DFT (r2SCAN) gives Au1 Ir3 (space group I4/mmm) an atomic volume of 15.0 Å³ per atom.
rev-vdW-DF2 predicts that Bi3InS6 (space group R-3m) (R-3m order with 17% unlike pairs) has an atomic volume of 25.2 Å³ per atom.
rVV10 gives C32H34N2O2S2 (space group P-1) (under 4.5 GPa pressure) (remark: doubtful: the cell isn't fully relaxed) an atomic volume of 7.5 Å³ per atom. As measured, C32H34N2O2S2 (P-1) at ambient pressure has a volume of 9.44 Å³/atom (173 K, diffraction).
optB86b-vdW gives CHN (space group I4mm) (under 4 GPa pressure) an atomic volume of 9.8 Å³ per atom.
hybrid DFT (HSE06) predicts that Cd1 Cl6 Cs1 Ga1 (space group P312) has an atomic volume of 32.5 Å³ per atom.
DFT (PBEsol) gives Al1 Lu2 O7 Ta1 (space group Cmcm) an atomic volume of 12.0 Å³ per atom.
hybrid DFT (HSE06) gives Ge3 Ni1 Pt2 Ti3 (space group P3m1) an atomic volume of 16.5 Å³ per atom.
DFT (PBEsol) gives Sr2Pt4AgSb3 (space group P-4m2) (-4.5% uniaxial strain along [001]) an atomic volume of 22.2 Å³ per atom.